Computed values

1. ordered BeTe0.75Se0.25 [No. 38], +1% isotropic strain within the (010) plane: GFN1-xTB (tight binding) softest optical mode frequency at q = 0 (negative if unstable) 42.83 cm^-1
2. Mo2InGaO6 [Pm]: r2SCAN mass per unit volume 6.068 g cm⁻³, mean NN distance 1.984 Å, lattice parameter a 5.283 Å, lattice parameter b 3.215 Å, lattice parameter c 7.651 Å, lattice angle β of the conventional cell 95.90 degrees
3. damiaoite (PtIn2), -2.4% isotropic strain within the (111) plane: PBEsol (remark: without LO-TO splitting) ω_max(Γ) 150 cm^-1
4. Pt4Pd4MgCd [No. 12]: optB88-vdW (remark: doubtful: it includes the strain energy of another functional's geometry) ΔHf -0.31 eV per atom
5. AuSiAs [No. 160]: PBEsol+D3 volume 21.6 Å3/atom
6. CsKAgAs [No. 40]: PBEsol+D3(BJ) hole effective mass mh* harmonically averaged over directions 2.095 mₑ
7. ZrPSe [No. 71]: PET-OMat-S (machine-learned potential) shear modulus (VRH average) 59.23 GPa, E_VRH 148.4 GPa, Voigt-Reuss-Hill Poisson ratio ν_VRH 0.253, polycrystalline longitudinal sound velocity 5.592 km s⁻¹, transverse elastic wave velocity in the polycrystal 3.217 km s⁻¹, θD from elastic constants 395.4 K
8. AgGa [R-3m]: vdW-DF3-opt2 volume 17.2 Å3/atom [measured: AgGa (Pm-3m): volume 15.94 Å³/atom (diffraction)]
9. ZnHgSeTe [No. 156]: Stillinger-Weber (force field) shear modulus (VRH average) 17.35 GPa, E_VRH 46.78 GPa, c11 76.65 GPa, c12 40.50 GPa, c13 37.28 GPa, c33 78.12 GPa
10. K3LuNb2O8 [P-3m1]: r2SCAN ΔHf -2.84 eV per atom
11. AgZn2AlSe4 [I-42m]: PET-OMAD-S (machine-learned potential) (remark: without LO-TO splitting) ω_max(Γ) 354 cm^-1
12. ScPd2Zn [No. 123]: PBEsol direction-averaged ρλ 11.87 10⁻¹⁶ Ω m², ρ0λ within the basal plane 18.53 10⁻¹⁶ Ω m², ρλ figure of merit for c-axis transport 6.900 10⁻¹⁶ Ω m², Voigt-Reuss-Hill Poisson ratio ν_VRH 0.382, polycrystalline longitudinal sound velocity 4.651 km s⁻¹, transverse elastic wave velocity in the polycrystal 2.030 km s⁻¹